Simulation summary

Task: estimate the rev-vdW-DF2 result for a neutral Sb vacancy in Mg<sub>3</sub>Sb<sub>2</sub> (trimagnesium diantimonide) (P-3m1) (magnesium-rich, 45 atoms/cell) (remark: doubtful: it includes the strain energy of another functional's geometry).
Answer: formation energy 1.1 eV

Q: What does DFT-PBE give for the (001) surface plane of hübnerite (manganese tungsten oxide) (7.5 Å slab)?
A: The valence band maximum below the vacuum level is 5.3 eV.

Experimentally, bulk DyNiSb (F-43m) has a band gap of 0.13 eV (quoted experiment).
Task: estimate the DFT-PBEsol result for the (110) surface plane of half-Heusler DyNiSb (4.4 Å slab).
Answer: computed E<sub>g</sub> 0.0 eV

Q: What does PBE+D3(BJ) give for a nanosheet of MoSeTe (R3m) (1 ML) (remark: doubtful)?
A: The valence band maximum below the vacuum level is 5.5 eV.

Task: estimate the DFT-PBEsol result for CdSnPAs (R3m).
Answer: atomic volume 27 Å³ per atom

Q: What does DFT-PBEsol give for a neutral Ga-on-Al antisite in GaAlN<sub>2</sub> (P3m1) (-2% biaxial strain in the (0001) plane, 36-atom supercell)?
A: The average outward movement of the atoms coordinating the defect site is 0.046 Å and the largest displacement magnitude among host-lattice atoms is 0.056 Å.

Q: What does DFT-PBEsol give for the neutral Si self-interstitial in Co<sub>3</sub>NiSi<sub>8</sub> (Cmmm) (simulation box of 24 atoms)?
A: The DOS within ~0.4 eV of E<sub>F</sub> is 0.245 states/eV per atom.

Task: estimate the PBE+D3(BJ) result for a nanosheet of 3R-tantalum disulphide (4L).
Answer: energy of cleavage 0.6 J/m2

Task: estimate the vdW-DF-cx result for the (010) surface plane of CrTiHfN<sub>3</sub> (Imm2) (4.3 Å slab).
Answer: electron work function 3.4 eV

Q: What does PBE+D3 give for a neutral O vacancy in KCu3O2 (R-3m) (24-atom cell, from the pure elements) (remark: doubtful: it includes the strain energy of another functional's geometry)?
A: The formation energy is 3.0 eV.

Q: What does DFT (LDA) give for the (010) surface of CsGaSe3 (P21/c) (6.4 Å film) (remark: doubtful: it includes the strain energy of another functional's geometry)?
A: The γ<sub>surf</sub> is 0.2 J/m2.

Q: What does DFT-PBEsol give for Sn at the P position in VPO<sub>5</sub> (oxovanadium(V) phosphate) (C2/m) (on 1 of 4 sublattice sites) (remark: doubtful: the moment doesn't fit the electron count, so bands are partly filled on this k-mesh)?
A: The computed max. energy gap near E<sub>F</sub> is 1.661 eV and the computed HOMO-LUMO gap is 0.000 eV.

Q: What does DFT-PBE give for the (010) surface plane of Li<sub>2</sub>ScBiS<sub>4</sub> (C2/m) (9.5 Å slab)?
A: The valence band maximum below the vacuum level is 5.1 eV.

Q: What does HSE06@PBE give for the (11-20) surface plane of Al<sub>2</sub>PAs (R3m) (5.9 Å slab)?
A: The E<sub>vac</sub> − E<sub>CBM</sub> is 4.8 eV.

Q: What does DFT (r2SCAN) give for a neutral aluminum vacancy (site 1 of 4) in InGaAl4N6 (Cm) (24-atom cell)?
A: The average outward movement of the atoms coordinating the defect site is 0.173 Å and the largest displacement magnitude among host-lattice atoms is 0.215 Å.

Q: What does DFT-PBEsol give for BaPtP (P213)?
A: The DOS within ~0.4 eV of E<sub>F</sub> is 0.398 states/eV per atom.

Task: estimate the MACE-MPA-0+D3(BJ) (machine-learned potential) result for SnSiC<sub>2</sub> (P3m1).
Answer: elastic constant C<sub>44</sub> 71.54 GPa

Q: What does hybrid DFT (HSE06) give for a sheet of Pt3TeSe5 (remark: doubtful)?
A: The E<sub>vac</sub> − E<sub>CBM</sub> is 3.9 eV.

Task: estimate the optB88-vdW result for As at the Se position (site 2 of 5) in Ta<sub>2</sub>W<sub>2</sub>Se<sub>5</sub>Te<sub>3</sub> (P3m1) (on 1 of 15 sublattice sites) (remark: doubtful).
Answer: DOS within ~0.4 eV of E<sub>F</sub> 0.449 states/eV per atom

Q: What does DFT-PBE give for the (010) surface of Zn2SSe (Cm) (5.8 Å film) (remark: doubtful: it includes the strain energy of another functional's geometry)?
A: The γ<sub>surf</sub> is 0.5 J/m2.

Task: estimate the DFT-PBE result for Sr2SnBiP2 (P4mm).
Answer: elastic constant C<sub>44</sub> 14.39 GPa

Task: estimate the SevenNet-l3i5 (machine-learned potential) result for the neutral H interstitial in Zr<sub>2</sub>As<sub>3</sub>Se (P4mm) (24 atoms per supercell, pure elements as reference).
Answer: formation energy 0.7 eV

Task: estimate the HSE06@PBE result for ZnLa2P2Te (P-6m2).
Answer: computed E<sub>g</sub> 1.9 eV

Task: estimate the DFT-PBEsol result for Mg at the Al position (site 3 of 5) in InAl<sub>5</sub>N<sub>6</sub> (P3m1) (on 1 of 20 sublattice sites).
Answer: unit-cell parameter a 3.180 Å, cell parameter along the c axis 15.54 Å, doped-site bond distance d<sub>avg</sub>, averaged over the 4 nearest neighbours 2.040 Å and ΔV<sub>atom</sub>/V<sub>atom</sub> 0.867 %